{"formula": "ordered Sn0.3Si0.7", "sg": "I-4m2, no. 119", "case": "+3% uniaxial strain along [110], other dimensions held", "xc": "PBEsol", "remark": "doubtful: the average over energy may be far from the value at the Fermi level itself, and can even change the other way", "density of states within about 0.2 eV of the Fermi energy [states/eV per atom]": 0.146}
{"formula": "La2NiSn3", "sg": "Pmm2", "case": "on the lattice of La2NiGe3", "xc": "HSEsol", "density of states within about 0.2 eV of the Fermi energy [states/eV per atom]": 0.299}
{"formula": "Li2PdSb", "sg": "F-43m, no. 216", "xc": "r²SCAN", "density of states within about 0.2 eV of the Fermi energy [states/eV per atom]": 0.307, "average v_F [10⁵ m/s]": 8.216}
{"formula": "MgPd3Pt2", "sg": "P-3m1", "xc": "PBEsol", "density of states within about 0.2 eV of the Fermi energy [states/eV per atom]": 0.859, "elastic stiffness c11 [GPa]": 299.9, "elastic stiffness c12 [GPa]": 164.6, "elastic stiffness c13 [GPa]": 102.3, "elastic stiffness c33 [GPa]": 373.6, "elastic stiffness c44 [GPa]": 32.02}
{"formula": "Pd2Ni", "sg": "I4/mmm, no. 139", "case": "+3% uniaxial strain along [001]", "xc": "HSE06", "density of states within about 0.2 eV of the Fermi energy [states/eV per atom]": 0.297, "electron spin polarization in an energy window around E_F [%]": -31.76, "largest local spin magnetic moment μ_spin [μ_B]": 1.368, "E_strain [meV/atom]": 4.758, "uniaxial tensile stress (negative in compression) [GPa]": 3.981}
{"formula": "Sr2AgCd", "sg": "Amm2, no. 38", "case": "on the lattice of Sr2AgZn", "xc": "TPSS", "density of states within about 0.2 eV of the Fermi energy [states/eV per atom]": 0.675, "average v_F [10⁵ m/s]": 4.313}
{"formula": "MgZr2Al", "sg": "P4/mmm, no. 123", "xc": "vdW-DF-cx", "density of states within about 0.2 eV of the Fermi energy [states/eV per atom]": 0.840, "average v_F [10⁵ m/s]": 3.219}
{"formula": "HfSn3Zr4O2", "sg": "Fmmm", "xc": "r²SCAN", "density of states within about 0.2 eV of the Fermi energy [states/eV per atom]": 0.489}
{"formula": "Au2AgAl", "sg": "Immm, no. 71", "xc": "PBEsol", "density of states within about 0.2 eV of the Fermi energy [states/eV per atom]": 0.281, "average v_F [10⁵ m/s]": 10.50, "arithmetic mean of the Voigt and Reuss shear moduli [GPa]": 27.30, "Young's modulus (Voigt–Reuss–Hill average) [GPa]": 76.91, "polarization-averaged intraband plasma energy [eV]": 7.677, "orientationally averaged ρλ figure of merit [10⁻¹⁶ Ω m²]": 9.767}
{"formula": "Zr2NbIr", "sg": "Ama2, no. 40", "case": "on the lattice of Ta2NbIr", "xc": "r2SCAN+D3(BJ)-ATM", "density of states within about 0.2 eV of the Fermi energy [states/eV per atom]": 0.803}
{"formula": "cubic perovskite BaMoO3", "sg": "Pm-3m, no. 221", "xc": "r²SCAN", "density of states within about 0.2 eV of the Fermi energy [states/eV per atom]": 0.382}
{"formula": "BaMgGaSn2", "sg": "I-4m2, no. 119", "xc": "optB88-vdW", "density of states within about 0.2 eV of the Fermi energy [states/eV per atom]": 0.450}
{"formula": "CaYSn2", "sg": "Amm2, no. 38", "xc": "HSE06", "density of states within about 0.2 eV of the Fermi energy [states/eV per atom]": 0.512, "average v_F [10⁵ m/s]": 4.705}
{"formula": "NbAlC", "sg": "P4/nmm, no. 129", "xc": "LAK", "density of states within about 0.2 eV of the Fermi energy [states/eV per atom]": 0.430}
{"formula": "BaMn2Sb2", "sg": "I4/mmm, no. 139", "case": "+1% uniaxial strain along [100]", "xc": "MS-B86bl", "remark": "not the ground state", "density of states within about 0.2 eV of the Fermi energy [states/eV per atom]": 0.733, "electron spin polarization in an energy window around E_F [%]": -35.97, "largest local spin magnetic moment μ_spin [μ_B]": 3.760, "observed": "BaMn2Sb2 (I4/mmm): ordered moment = 3.83 μB (for Mn, at 6 K, by neutron diffraction, on a single crystal)"}
{"formula": "IrCuAl6", "sg": "P4/mmm, no. 123", "xc": "LDA", "density of states within about 0.2 eV of the Fermi energy [states/eV per atom]": 0.376}
{"formula": "PtAuGa", "sg": "P63/mmc, no. 194", "case": "on the lattice of PtNiGa", "xc": "r²SCAN", "density of states within about 0.2 eV of the Fermi energy [states/eV per atom]": 0.291}
{"formula": "Sr3GaO", "sg": "Pm-3m, no. 221", "xc": "HSE06", "density of states within about 0.2 eV of the Fermi energy [states/eV per atom]": 0.712}
{"formula": "Hf2ZrN", "sg": "Cmmm, no. 65", "case": "+1.2% uniaxial strain along [010]", "xc": "r2SCAN+rVV10", "density of states within about 0.2 eV of the Fermi energy [states/eV per atom]": 0.428, "average v_F [10⁵ m/s]": 4.198, "E_strain [meV/atom]": 1.775, "uniaxial tensile stress (negative in compression) [GPa]": 2.683}
{"formula": "Lu3TeS2", "sg": "P-3m1, no. 164", "case": "on the lattice of La3TeS2", "xc": "optB88-vdW", "density of states within about 0.2 eV of the Fermi energy [states/eV per atom]": 0.664}
{"formula": "Ti3W3Si4", "sg": "Amm2, no. 38", "xc": "HSE06", "density of states within about 0.2 eV of the Fermi energy [states/eV per atom]": 0.457}
{"formula": "LaYAg2", "sg": "P4/mmm, no. 123", "xc": "HISS+SOC", "density of states within about 0.2 eV of the Fermi energy [states/eV per atom]": 0.566, "average v_F [10⁵ m/s]": 5.836}
{"formula": "Mg2Co3In", "sg": "Cmmm, no. 65", "case": "on the lattice of Mg2Rh3In", "xc": "HSE06", "density of states within about 0.2 eV of the Fermi energy [states/eV per atom]": 0.258, "electron spin polarization in an energy window around E_F [%]": -20.14, "largest local spin magnetic moment μ_spin [μ_B]": 1.901}
{"formula": "VPdNi2Ge2", "sg": "P4mm, no. 99", "xc": "r2SCAN+SOC", "density of states within about 0.2 eV of the Fermi energy [states/eV per atom]": 0.864}
{"formula": "Ca2AuSn", "sg": "P4/mmm, no. 123", "xc": "HSE06", "density of states within about 0.2 eV of the Fermi energy [states/eV per atom]": 0.379}
{"formula": "W3Nb", "sg": "Pm-3n, no. 223", "xc": "MS2", "remark": "doubtful", "density of states within about 0.2 eV of the Fermi energy [states/eV per atom]": 0.675}
{"formula": "HfCuAl", "sg": "P4/nmm", "case": "on the lattice of HfCuSn", "xc": "AM05", "density of states within about 0.2 eV of the Fermi energy [states/eV per atom]": 0.740}
{"formula": "InAuSb2", "sg": "Cmmm, no. 65", "xc": "optB88-vdW", "density of states within about 0.2 eV of the Fermi energy [states/eV per atom]": 0.547}
{"formula": "VMnRu2", "sg": "P4/mmm, no. 123", "xc": "optB86b-vdW", "density of states within about 0.2 eV of the Fermi energy [states/eV per atom]": 0.693, "average v_F [10⁵ m/s]": 3.506, "electron spin polarization in an energy window around E_F [%]": 18.46, "largest local spin magnetic moment μ_spin [μ_B]": 3.073}
{"formula": "Ca2Pd3In", "sg": "R-3m", "xc": "MS-B86bl", "density of states within about 0.2 eV of the Fermi energy [states/eV per atom]": 0.437}
{"formula": "ordered Sn0.6Si0.4", "sg": "Imm2, no. 44", "case": "+1% uniaxial strain along [010]", "xc": "rMS-RPBEl", "density of states within about 0.2 eV of the Fermi energy [states/eV per atom]": 0.035}
{"formula": "MgPd3Au2", "sg": "P-3m1, no. 164", "case": "on the lattice of MgPd3Cu2", "xc": "r2SCAN+rVV10", "density of states within about 0.2 eV of the Fermi energy [states/eV per atom]": 0.182}